ordered Sn0.5Ge0.5Se1.25S0.75, two-dimensional crystal / DFT-PBEsol (remark: doubtful) / EA 5.65 eV
ordered HgS0.6Te0.4 (space group R3m, rhombohedral) / Stillinger-Weber (force field) / B0 53 GPa
Cs2HfI6 (space group Fm-3m), +3% biaxial strain in the (110) plane / RPBE / E_strain 2.047 meV per atom / mean in-plane stress (negative in compression) 0.195 GPa
3R graphite (C), input structure: variant 2 in space group R-3m / r2SCAN+rVV10 (remark: doubtful: it includes the strain energy of another functional's geometry) / energy relative to the P63/mmc phase 0.29 meV per atom
CuPt-ordered InGaSb2 (space group R3m), -2.4% biaxial strain in the (0001) plane / DFT-PBE / lowest zone-center optical phonon frequency (negative if imaginary) 33.21 1/cm
Fe2Bi3O7 (space group Cc) / PBE+U / largest on-site spin moment 4.290 μ_B
rocksalt AgBr (space group Fm-3m, cubic), (111) in-plane biaxial strain of +1%, no out-of-plane cell relaxation / AM05 (remark: without LO-TO splitting) / highest-frequency Γ mode without LO–TO splitting 78 1/cm; vs experimental value: unstrained AgBr (Fm-3m): highest zone-centre phonon 79 cm⁻¹ (290 K, far-infrared reflection)
LaB5C (space group P4mm, tetragonal) / MACE-MPA-0 (machine-learned potential) / volume 9.9 Å3/atom
LiGe2N3 (space group Cmc21, orthorhombic) / PET-OMAD-S (machine-learned potential) / volume 11.1 Å3/atom
Na6SiSe (space group P-6m2, hexagonal) / DFT-PBEsol / volumetric mass density 1.942 g cm⁻³ / average nearest-neighbour interatomic distance 2.922 Å / unit cell dimension a 5.139 Å / lattice constant c 9.159 Å / Si-site bond length averaged over the 11 nearest neighbours 3.136 Å
Mg3ZnS4 (space group P4/mmm) / PBE+D3 / calculated Eg (direct) 1.671 eV
wurtzite CdTe (space group P63mc) / PBEsol+D3(BJ) / elastic constant C33 71.83 GPa / elastic constant C44 8.87 GPa / Poisson's ratio (Hill) 0.408 / longitudinal sound speed in the polycrystalline material 3.133 km/s / polycrystalline transverse sound velocity 1.236 km/s / Debye temperature (elastic) 130.6 K; vs experimental value: CdTe (F-43m): Poisson's ratio 0.4; CdTe (cubic, F-43m): Debye temperature 162 K (300 K); CdTe (zincblende, F-43m): longitudinal speed of sound 3.4 km/s (300 K), transverse speed of sound 1.7 km/s (300 K)
ZrTeSe (space group P3m1, trigonal) / DFT (LDA) / formation enthalpy -1.12 eV per atom
SrTiO3 (space group R3m), +2.25% biaxial strain in the (11-20) plane / r2SCANh (remark: doubtful: the cells may differ in a second way, such as a distortion that only some of them made, so their differences needn't come from the stated change) / calculated bandgap energy 3.47 eV; vs experimental value: unstrained SrTiO3 (Pm-3m): band gap 3.31 eV (powder, diffuse reflectance)
zincblende ZnS, uniaxially strained by +1% along [110] / Stillinger-Weber (force field) / volume 19.8 Å3/atom; vs experimental value: unstrained ZnS (F-43m): volume 19.84 Å³/atom (diffraction)
cubic double perovskite Ba2CaOsO6, ε_biax = -1% in the (111) plane / DFT-PBEsol (remark: not the ground state) / DOS within ~0.2 eV of EF 0.523 states/eV per atom / spin polarisation of the electronic states near the Fermi level 60.48 % / largest on-site spin moment 1.049 μ_B / E_strain 1.936 meV per atom / mean in-plane stress (negative in compression) -1.950 GPa
In2V2O3S3 (space group C2), spins alternating (100) planes / DFT-PBE / net magnetic moment μ 0.00 μ_B/atom
Hf4CN2 (space group Cmme, orthorhombic), pressurized to 2.5 GPa / DFT-PBEsol / volume 13.1 Å3/atom
ZrTi2Zn2Sn2 (space group Fmmm, orthorhombic), ε_biax = -2% in the (010) plane / DFT-PBE (remark: doubtful: the average over energy may be far from the value at the Fermi level itself, and can even change the other way) / DOS within ~0.2 eV of EF 0.715 states/eV per atom
rutile TiO2 (space group P42/mnm, tetragonal), ε_biax = +1.2% in the (001) plane / DFT (r2SCAN) / E_strain 2.974 meV per atom / mean in-plane stress (negative in compression) 4.394 GPa
ordered Cd0.25Zn0.75S (space group P-43m, cubic) / DFT-PBEsol / formation enthalpy -0.75 eV per atom
SnGe (space group P63mc), -1.2% uniaxial strain along [0001] / GFN1-xTB (tight binding) / lowest zone-center optical phonon frequency (negative if imaginary) 24.81 1/cm
NiPdIn2 (space group C2/m, monoclinic) / DFT (r2SCAN) / volume 18.7 Å3/atom
Nb5C2N3 (space group R-3m, rhombohedral), ε_biax = +3% in the (10-10) plane / PET-OMAD-S (machine-learned potential) / volume 11.1 Å3/atom